DFT results

Calculations on monoclinic ZrTiSi4(110) surface [C2/m] (7.0 Å thick film) with DFT (PBEsol) yield an electronic DOS in a window of about ±0.2 eV centered on the Fermi energy of 0.468 states/eV per atom.
With HSE06@PBE, we obtain for the (100) surface of θ-Al2O3 [C2/m] (22.9 Å film) a theoretical bandgap of 6.07 eV. Experimentally, bulk Al2O3 (θ, C2/m) has a band gap of 7.4 eV.
With DFT (LDA), we obtain for the point defect I_Te in t-tellurium (substitution level 1/27) (remark: doubtful: it includes the strain energy of another functional's geometry) a ΔE_sub of -0.23 eV.
Calculations on the (11-20) surface of Pb2SSe [R-3m] (8.5 Å film) with DFT (PBE) yield a VBM depth below vacuum of 4.56 eV.
With DFT (PBE), we obtain for tetragonal CaNi2Ge2(100) surface [I4/mmm] (6.1 Å thick film) (remark: doubtful: it includes the strain energy of another functional's geometry) a specific surface energy of 1.33 J m-2.
Calculations on trigonal Mg2CdO3(10-10) surface [P-3m1] (10.6 Å thick film) with revPBE yield a work function φ of 3.58 eV.
With RPBE, we obtain for the point defect V_S^{0} in a sheet of molybdenum(IV) sulfide (36-atom simulation cell, biaxially strained in-plane by -2.4%) an E_vac − E_CBM of 4.46 eV.
With hybrid DFT (HSE06), we obtain for monoclinic Sc2TiSiO7(010) surface [Cm] (4.3 Å thick film) a theoretical bandgap of 4.85 eV.
With DFT (r2SCAN), we obtain for monoclinic Zr4CN3 [C2/m] an electronic DOS in a window of about ±0.4 eV centered on the Fermi energy of 0.257 states/eV per atom.
Calculations on orthorhombic zinc monoarsenide(100) surface (8.6 Å thick film) with SCAN yield a theoretical lowest direct band-gap energy E_dir of 1.126 eV.
With DFT (PBE), we obtain for the point defect V_Ge^{0} in cubic germanium(IV) nitride [I-43d] (28-atom cell, N-rich growth conditions) (remark: doubtful) a defect formation enthalpy ΔH_f of 7.66 eV.
Calculations on orthorhombic Fe3CoNi8 [Pmmm] with DFT (PBE) yield an electronic DOS in a window of about ±0.4 eV centered on the Fermi energy of 0.838 states/eV per atom, a spin polarisation in the vicinity of the Fermi level of -56.79 % and a highest spin magnetic moment among all atomic sites of 2.888 μ_B.
Calculations on Ge3Si3N8 [P-6] with DFT (LDA) yield a theoretical largest energy gap near the Fermi level of 3.178 eV and a theoretical HOMO-LUMO gap of 3.178 eV.
With TPSS, we obtain for an ultrathin sheet of tetragonal Sn3GeO4 [I4mm] (number of layers: 2) a VBM depth below vacuum of 4.64 eV.
Calculations on AuAg9Bi2 [Cmmm] with DFT (r2SCAN) yield a mass density of 11.30 g cm⁻³, an average nearest-neighbor distance ⟨d_NN⟩ of 2.920 Å, a unit cell dimension a of 6.023 Å, a lattice parameter b of 18.12 Å, a unit-cell edge length c of 4.269 Å and an average nearest-neighbor distance around Bi (CN = 12) of 3.055 Å.
With hybrid DFT (HSE06), we obtain for a slab model of the (11-20) surface of NaCrSe2 (thickness ≈ 8 Å, indices referred to the ordered cell, Ag substituted for the outermost Na) a highest spin magnetic moment among all atomic sites of 3.281 μ_B.
With DFT (PBE), we obtain for tetragonal Sr3Sc2S6 [I4/mmm] a m_e* of 0.99 mₑ.
Calculations on the point defect Bi_Mo (site 2 of 2) in orthorhombic Mo3WS8 [Imm2] (substitution level 1/6) with rVV10 (remark: doubtful) yield a net μ_spin per cell of 0.161 μ_B and a highest spin magnetic moment among all atomic sites of 0.034 μ_B.
Calculations on rock-salt lead(II) selenide(110) surface [Fm-3m] (4.4 Å thick film) with DFT (PBE) yield a VBM depth below vacuum of 4.80 eV.
Calculations on monoclinic In2ScGaAl2N6 [Cm] with DFT (PBE) yield a m_e* of 0.21 mₑ.
Calculations on the point defect H_i^{0} in TiP-type zirconium monoarsenide (supercell of 32 atoms) with DFT (PBE) yield an electronic DOS in a window of about ±0.4 eV centered on the Fermi energy of 0.377 states/eV per atom.
With hybrid DFT (HSE06), we obtain for the point defect Ge_Sn in cesium hexaiodostannate(IV) double perovskite (substitution level 1/4) a theoretical largest energy gap near the Fermi level of 2.388 eV and a theoretical HOMO-LUMO gap of 0.835 eV.
Calculations on the point defect V_Si^{0} in orthorhombic SnSiO4 [C2221] (supercell of 24 atoms) with SCAN yield a theoretical largest energy gap near the Fermi level of 1.605 eV and a theoretical HOMO-LUMO gap of 1.605 eV.
With DFT (PBEsol), we obtain for an ultrathin sheet of Sb4Se3S3 (remark: doubtful: the cell and its end members may not have kept one structure) a mixing energy relative to isostructural Sb2S3 and Sb2Se3 sheets of 6.666 meV atom⁻¹.
With PW91, we obtain for the point defect As_i^{0} in rhombohedral InAlPAs [R3m] (28-atom cell, chemical potentials of the pure elements) (remark: doubtful: it includes the strain energy of another functional's geometry) a defect formation enthalpy ΔH_f of 3.45 eV.
Calculations on monoclinic HfZrTi2O8 [Pm] with DFT (PBEsol) yield an ω_max(Γ) of the simulation cell of 982.9 cm⁻¹ and a mixing energy relative to ZrTiO4 and HfTiO4 in the P21/m structure of 0.102 meV atom⁻¹.
Calculations on skippenite (Bi2Se2Te) with PBE0@PBE yield a theoretical lowest direct band-gap energy E_dir of 1.477 eV. As measured, Bi2Se2Te (alloy, R-3m) has a band gap of 0.25 eV (ARPES at 10-80 K).
With PBE+D3(BJ), we obtain for an ultrathin sheet of monoclinic TaTiS2Se2 [C2/m] (number of layers: 2) a cleaving energy of 0.58 J m-2.
Calculations on orthorhombic PbSn(001) surface [Pmma] (13.4 Å thick film) with DFT (PBEsol) yield an average nearest-neighbor distance ⟨d_NN⟩ of 2.891 Å, a separation of the film's two opposite outermost atomic planes of 11.72 Å and a closest atom–atom distance of 2.855 Å.
With optB88-vdW, we obtain for Sb substituting for Ge in GeSi2C2Sn [P3m1] (1 in 9) an electronic DOS in a window of about ±0.4 eV centered on the Fermi energy of 0.139 states/eV per atom.
Calculations on the point defect Hg_Al in rhombohedral Sc3AlN4 [R-3m] (substitution level 1/4) with DFT (PBEsol) (remark: doubtful: the moment doesn't fit the electron count, so bands are partly filled on this k-mesh) yield a net μ_spin per cell of 0.640 μ_B and a highest spin magnetic moment among all atomic sites of 0.086 μ_B.
With DFT (PBEsol), we obtain for BiSc2SbSe2Te4 [Pm] a hole conductivity effective mass (directional harmonic mean) of 0.291 mₑ.